Calculated properties

Task: estimate the HSE06 hybrid DFT result for ordered AgTe0.5Se0.5 [P1].
Answer: computed bandgap 0.00 eV

Task: estimate the r2SCAN meta-GGA result for Ca2BaSi6 [Immm].
Answer: N(EF) 0.15 per eV per atom

Task: estimate the r2SCAN meta-GGA result for Ga4IrRh2Ru [R-3m].
Answer: electron occupation of the 4d subshell per ruthenium atom 7.6, occupied Ru 4d band center relative to the Fermi level -2.46 eV, electron occupation of the 4d subshell per rhodium atom 8.4, occupied Rh 4d band center relative to the Fermi level -3.08 eV, electron occupation of the 5d subshell per iridium atom 8.1 and occupied Ir 5d band center relative to the Fermi level -3.29 eV

Task: estimate the r2SCAN+rVV10 result for ordered Cs0.5K0.5HgSb [P-3m1].
Answer: cell volume per atom 36.2 Å3/atom

Q: What does r2SCAN meta-GGA give for bismuth metaphosphate (BiP3O9) [C2221]?
A: The NN P–O separation is 1.47 angstrom and the NN Bi–O separation is 2.28 angstrom.

Q: What does r2SCAN+rVV10 give for In2Ba6OF [Fm-3m]?
A: The elastic stiffness C11 is 56.7 GPa, the elastic stiffness C12 is 20.0 GPa and the elastic stiffness C44 is 16.9 GPa.

Task: estimate the r2SCAN meta-GGA result for BaSr3In3 [R-3m].
Answer: Sr NQCC (absolute value) 35.6 MHz, Sr NQR frequency ν_NQR (highest line) 5.92 MHz, In-site Vzz -14.6 ×10²¹ V/m², EFG asymmetry parameter η at the In site 0.10, In NQCC (absolute value) 272 MHz and In NQR frequency ν_NQR (highest line) 45.3 MHz

Q: What does r2SCAN meta-GGA give for TlZrTaO6 [P42nm]?
A: The Tl-site Vzz is 11.8 ×10²¹ V/m², the EFG asymmetry parameter η at the Tl site is 0.46, the Zr-site Vzz is 5.45 ×10²¹ V/m², the EFG asymmetry parameter η at the Zr site is 0.22, the Zr NQCC (absolute value) is 23.2 MHz and the Zr NQR frequency ν_NQR (highest line) is 6.89 MHz.

Q: What does r2SCAN+rVV10 shifted to the HSE06 gap give for Sn2AgYSe4 [P2/m]?
A: The n (λ = 589 nm, E at 9° to a) is 4.63, the refractive index (589 nm, nearly ⊥ ab plane) is 4.96 and the n (E ∥ b, λ = 589 nm) is 5.04.

Q: What does GW (G₀W₀@r2SCAN) give for α-silver aluminium oxide?
A: The computed min. direct gap is 4.17 eV, the renormalisation factor Z at the valence-band maximum is 0.76, the quasiparticle renormalization factor Z at the CBM is 0.79, the computed Eg^SOC is 2.96 eV and the computed Eg^dir (with SOC) is 4.14 eV.
In experiments on it, the band gap is 3.2 eV (3-layer polytype, powder, diffuse reflectance).

Task: estimate the r2SCAN + spin-orbit coupling result for C22H26Cd2N8O18 [P-1].
Answer: energy separation of the spin-split valence bands 0.00 meV, spin-splitting parameter α of the valence band 0.00 eV Å, conduction band spin-splitting energy 0.00 meV and SOC-induced spin-splitting parameter α (conduction band) 0.00 eV Å

Task: estimate the r2SCAN meta-GGA result for Ta10Nb [C2/m].
Answer: elastic stiffness C11 277 GPa, elastic stiffness C12 166 GPa, elastic stiffness C13 157 GPa, elastic stiffness C22 272 GPa, elastic stiffness C23 165 GPa and elastic stiffness C33 277 GPa

Task: estimate the r2SCAN+U result for Rh2MnO6 [P42/mnm].
Answer: 3d-projected local density of states at the Fermi level per eV per manganese atom 0.035, 4d-projected local density of states at the Fermi level per eV per rhodium atom 0.36 and 2p-projected local density of states at the Fermi level per eV per oxygen atom 0.14

Q: What does r2SCAN meta-GGA give for VCa2N3 [Cmc21]?
A: The NN V–N separation is 1.79 angstrom and the NN Ca–N separation is 2.33 angstrom.

Task: estimate the r2SCAN meta-GGA result for GaCuPtTi [F-43m].
Answer: N(EF) with SOC 0.29 per eV per atom

Task: estimate the r2SCAN meta-GGA result for Pd5ZrCa4 [P4/mmm].
Answer: electron occupation of the 4d subshell per zirconium atom 2.9, occupied Zr 4d band center relative to the Fermi level -2.58 eV, electron occupation of the 4d subshell per palladium atom 9.6 and occupied Pd 4d band center relative to the Fermi level -2.93 eV